First-principles data

Calculations on VBaSe3 [P63/mmc] (spins ferromagnetic) with GGA-PBEsol yield a magnetization M of 0.17 Bohr magnetons per atom. Experiment gives InAu3 (Pmmn) a volume of 17.98 Å³/atom (diffraction). With PET-MAD-S 1.6 (machine-learned potential), we obtain for InAu3 [P-3m1] (remark: doubtful: it relaxed to a cell whose proportions differ from the given one's by over 8%) a mean atomic volume of 19.5 Å^3/atom. With GGA-PBEsol, we obtain for AlSc2N3 [Imm2] (on the lattice of In2AlN3) a hole conductivity effective mass (directional harmonic mean) of 2.182 m₀. Calculations on TiZrNb2O8 [P-42m] with SevenNet-l3i5+D3(BJ) (machine-learned potential) yield a formation energy per atom of -2.77 eV per atom. Measurements on Fe (Im-3m) find a C12 of 141 GPa (α, single crystal), a C44 of 118 GPa (single crystal, 300 K), an ordered moment of 2.2 μB (for Fe, polarized neutron diffraction), a Poisson's ratio of 0.29 (Armco iron), a longitudinal speed of sound of 5900 m/s, or 5.9 km/s (298 K) and a transverse speed of sound of 3200 m/s, or 3.2 km/s. With GGA-PBE, we obtain for bcc Fe [Im-3m] a C12 of 146.2 GPa, a C44 of 98.40 GPa, a largest single-site spin moment (m_max) of 2.255 μ_B, a Voigt-Reuss-Hill Poisson ratio ν_VRH of 0.309, a polycrystalline longitudinal sound velocity of 6.045 km/s and a transverse sound velocity v_t of the polycrystalline aggregate of 3.177 km/s. With DFT-LDA, we obtain for AlGaPSb [Pmm2] a formation energy per atom of -0.26 eV per atom. In the lab, Ti3C2Ge (P63/mmc) shows a highest zone-centre phonon of 664 cm⁻¹ (highest Raman-active mode, A1g, Raman spectroscopy). With r²SCAN, we obtain for Ti3C2Ge [P63/mmc] (remark: without LO-TO splitting) a highest-frequency Γ mode without LO–TO splitting of 676 cm^-1. With GGA-PBE, we obtain for V3Al9Sn [P63/mmc] a unit-cell edge length a of 7.785 Å and a lattice constant c of 8.261 Å. In experiments on RhTe2 (Pa-3), the volume is 22.27 Å³/atom (diffraction). Calculations on 1T-RhTe2 [P-3m1] with PET-OMat-S (machine-learned potential) yield a mean atomic volume of 24.7 Å^3/atom. Calculations on ordered Ge0.125Si0.875 [P-43m] (-2.25% biaxial strain in the (001) plane) with Tersoff (force field) (remark: without LO-TO splitting) yield a highest-frequency Γ mode without LO–TO splitting of 546 cm^-1. Calculations on nickeline (NiAs) (at 2.5 GPa) with revPBE yield a density of states N(E) averaged over approximately E_F ± 0.2 eV of 0.583 states/eV per atom and an average Fermi velocity of 5.306 10⁵ m/s. In experiments on unstrained WO3 (phase not stated), the band gap is 2.8 eV (orthorhombic). With GW (G0W0@PBE), we obtain for cubic WO3 (+2% biaxial strain in the (001) plane, other dimensions held) a theoretical E_g of 0.69 eV. Calculations on NiCoRuGe6 [C2/c] with GGA-PBE yield a density of states N(E) averaged over approximately E_F ± 0.4 eV of 0.484 states/eV per atom and an E − E(Imm2 ordering) of 0.064 meV atom⁻¹. With rev-vdW-DF2, we obtain for Ni4HfSc [F-43m] a theoretical E_g of 0.00 eV. With GGA-PBE, we obtain for m-HfO2 (-1% uniaxial strain along [010]) a conduction-band effective mass of 1.69 m₀. With SevenNet-l3i5 (machine-learned potential), we obtain for SnInAu2Co [P3m1] a mean atomic volume of 20.7 Å^3/atom. Calculations on Ni2TiSrAs2 [R3m] with GGA-PBEsol yield a formation energy per atom of -0.71 eV per atom. Calculations on W3TaSi8 [C2/m] with GGA-PBEsol yield a theoretical E_g of 0.00 eV. With GGA-PBE, we obtain for Hf2CN [R-3m] (-3% biaxial strain in the (0001) plane, other dimensions held) a theoretical E_g of 0.00 eV. Calculations on Ti2ScKO6 [Amm2] with GGA-PBE yield a theoretical E_g of 2.50 eV. When PdCo (phase not stated) is measured, the saturation moment per atom is 1.16 μB. Calculations on PdCo [Pm-3m] with DFT-LDA yield a magnetization M of 1.07 Bohr magnetons per atom. Calculations on ordered AuIn0.5Al1.5 [Fmm2] with MACE-MPA-0 (machine-learned potential) yield a Hill shear modulus of 16.65 GPa and a VRH Young's modulus of 46.87 GPa. Calculations on AgScBr4 [P2/m] (-1.6% uniaxial strain along [001]) with PET-MAD-S 1.6+D3(BJ) (machine-learned potential) yield an energy difference ΔE with respect to the unstrained lattice of 0.846 meV atom⁻¹ and a σ_uniaxial (tensile > 0) of -0.581 GPa. Calculations on ordered Mg0.25Zn0.75O [Amm2] (+1% uniaxial strain along [100]) with GGA-PBEsol yield a longest Zn–neighbour distance in the first coordination sphere of 2.023 Å and an average strain perpendicular to the loading direction of -0.477 %.